Simulation summary

compound & space group & system & lab value & functional & result \\
\hline
iron(III) fluoride (FeF$_{3}$) & P4$_{1}$2$_{1}$2 & - & FeF3 (Fd-3m): ordered moment = 3.32 μB (for Fe, by neutron scattering); FeF3 (R-3c): saturation magnetisation = 0.004 T (300 K, weak ferromagnetic moment) & r2SCAN+U & largest local moment 3.86 Bohr magnetons; saturation magnetization 0.00 T; min(E$_{non}$-FM) − E$_{FM}$ -102 meV per magnetic atom \\
Mn$_{3}$SnC & Pm-3m & - & saturation moment per atom = 0.234 μB (cubic antiperovskite, powder, 5 K, SQUID magnetization) & DFT (r2SCAN) & total magnetic moment per atom 0.00 μ_B/atom \\
ScGa$_{3}$O$_{6}$ & P2$_{1}$/m & - & - & DFT (r2SCAN) & total magnetic moment per atom 0.00 μ_B/atom \\
Mn$_{3}$HTe$_{2}$Br & P222$_{1}$ & - & - & r2SCAN+rVV10 & largest local moment 4.24 Bohr magnetons; saturation magnetization 0.00 T; min(E$_{non}$-FM) − E$_{FM}$ -245 meV per magnetic atom \\
Tl$_{2}$TiO$_{5}$ & Pnma & - & - & r2SCANh & calculated E$_{gap}$ 1.74 eV \\
HoNiPb$_{5}$ & Cmcm & - & - & DFT (r2SCAN) & V/N 26.2 Å³ per atom \\
Ta2Ni3CuAl2 & Pn-3m & - & - & DFT (r2SCAN) & modulus of rigidity 65 GPa; elastic modulus 177 GPa \\
InTiO$_{3}$ & P2$_{1}$/c & - & - & r2SCAN+U & volumetric mass density 4.99 g/cc; decomposition energy (negative if stable) 49 meV/atom \\
BiNiO2F & Cm & - & - & HSE06+D3 & total magnetic moment per atom 0.00 μ_B/atom \\
arsenic triselenide (As$_{2}$Se$_{3}$) & P2$_{1}$/m & - & As2Se3 (P21/c): volume = 25.93 Å³/atom (diffraction) & r2SCAN+D4 & V/N 24.7 Å³ per atom \\
MnZr$_{2}$O$_{5}$ & Cmcm & - & - & r2SCAN+U & volumetric mass density 4.71 g/cc; decomposition energy (negative if stable) 41 meV/atom \\
ordered FeGe$_{0.2}$Si$_{0.8}$ & P-3m1 & - & - & DFT (r2SCAN) & modulus of rigidity 112 GPa; elastic modulus 282 GPa \\
Pb$_{5}$(PO$_{4}$)$_{2}$(P$_{2}$O$_{7}$) & R-3m & - & - & r2SCANh & calculated E$_{gap}$ 4.53 eV \\
Zn$_{2}$InRuO$_{6}$ & R3 & - & - & DFT (r2SCAN) & V/N 11.0 Å³ per atom \\
BaNi$_{2}$HfO$_{6}$ & Cm & - & - & r2SCAN+U & total magnetic moment per atom 0.03 μ_B/atom \\
Mn19Pb4As10 & P-3m1 & - & - & DFT (r2SCAN) & largest local moment 4.30 Bohr magnetons; saturation magnetization 0.00 T; magnitude of the spin polarisation P at the Fermi energy 0.00 %; min(E$_{non}$-FM) − E$_{FM}$ -182 meV per magnetic atom \\
FePdSnGeS$_{4}$ & P-1 & spin-paired calculation & - & r2SCAN+rVV10 & volumetric mass density 5.37 g/cc; cohesive energy E$_{c}$ 3.90 eV per atom; electronic DOS g(E$_{F}$) 0.432 per eV per atom \\
La$_{2}$AgO$_{4}$(101) & I4/mmm & - & - & DFT (r2SCAN) & surface energy σ 0.93 J/m2 \\
SnOS & Pm & - & - & r2SCAN+rVV10 & formation enthalpy -1.09 eV per atom \\
BaCu$_{3}$NbO$_{5}$ & C2/m & - & - & DFT (r2SCAN) & calculated min. direct gap 0.47 eV \\
Ca$_{2}$SnS$_{4}$ & P2$_{1}$/m & - & - & r2SCAN+rVV10 & V/N 27.7 Å³ per atom \\
niobium monosulfide (NbS) & Pnma & - & - & DFT (r2SCAN) & volumetric mass density 6.47 g/cc; decomposition energy (negative if stable) 45 meV/atom; cohesive energy E$_{c}$ 5.80 eV per atom; electronic DOS g(E$_{F}$) 0.67 per eV per atom \\
NiZn$_{2}$Al & P4/mmm & - & - & DFT (r2SCAN) & volumetric mass density 7.02 g/cc; decomposition energy (negative if stable) 132 meV/atom; cohesive energy E$_{c}$ 3.02 eV per atom; electronic DOS g(E$_{F}$) 0.25 per eV per atom \\
Nb3Co11Si3 & P21/m & - & - & the learned potential PET-OMATPES, at its own relaxed structure and not DFT's & equilibrium volume predicted by a machine-learned interatomic potential 12.22 Å³ per atom; MLIP formation energy (MLIP-relaxed structures) -0.272 eV per atom; machine-learned force field energy above the hull of competing phases at MLFF-optimised geometries 86 meV/atom \\
KTiTe$_{2}$ & R-3m & - & - & DFT (r2SCAN) & lowest zone-centre optical mode frequency 92 cm-1; highest zone-centre vibrational wavenumber excluding the longitudinal-optical (LO) shift 238 cm-1 \\
V$_{12}$Cu$_{3}$Ga$_{4}$AlN$_{4}$(11-20) & R3 & - & - & DFT (PBEsol) & surface energy σ 2.62 J/m2 \\
Nb$_{4}$Mn$_{3}$Be$_{6}$ & R-3m & - & - & DFT (r2SCAN) & largest local moment 3.24 Bohr magnetons; saturation magnetization 0.00 T; magnitude of the spin polarisation P at the Fermi energy 0.00 %; min(E$_{non}$-FM) − E$_{FM}$ -81.6 meV per magnetic atom \\
SrNi(SeO$_{4}$)$_{2}$ & R-3 & - & - & r2SCAN+U & bulk elastic modulus 61 GPa \\
Co$_{3}$F$_{10}$ & P1 & - & - & r2SCAN+U & formation enthalpy -1.92 eV per atom \\
LuMgFe$_{8}$B$_{2}$ & P6/mmm & - & - & DFT (r2SCAN) & largest local moment 2.84 Bohr magnetons; saturation magnetization 1.37 T; magnitude of the spin polarisation P at the Fermi energy 14 %; min(E$_{non}$-FM) − E$_{FM}$ 65 meV per magnetic atom \\
Ni$_{2}$FeRuO$_{6}$ & R3 & - & - & r2SCAN+U & bulk elastic modulus 200 GPa \\
Bi$_{2}$VTe$_{5}$ & P-1 & - & - & r2SCAN+rVV10 & V/N 32.5 Å³ per atom \\